First-principles data

According to r²SCAN, a sheet of monoclinic ordered W0.5Mo0.5SSe (Pm) (2-layer) (remark: doubtful) has an E_vac − E_VBM of 5.93 eV. At the GGA-PBE level, the (100) surface of Mg3H2Cl4 (I4/mmm) (14.6 Å film) shows an E_vac − E_VBM of 7.40 eV. According to GGA-PBE, tetragonal ordered Mg0.5Cd0.25Zn0.25O(110) surface (P4mm) (6.6 Å thick film) has an E_vac − E_VBM of 4.90 eV. According to HSE06@PBE, a sheet of monoclinic WSSe (Cm) (3-layer) (remark: doubtful) has an E_vac − E_VBM of 5.16 eV. According to RPBE+D3(BJ), a sheet of monoclinic ordered Sb2Se0.5Te2.5 (Cm) (number of layers: 1) (remark: doubtful) has an E_vac − E_VBM of 5.08 eV. According to GGA-PBE, wolframite InNbO4(001) surface (7.8 Å thick film) has an E_vac − E_VBM of 6.55 eV. According to GGA-PBE, a sheet of α-SnSe (Pnma) (3-layer) has an E_vac − E_VBM of 4.27 eV. Experiment gives SnSe (orthorhombic (GeS-type, Pnma)) an ionisation energy of 4.92 eV ((100) face, XPS secondary cut-off). At the r²SCAN level, antifluorite Na2Te(111) surface (4.1 Å thick film) shows an E_vac − E_VBM of 4.30 eV.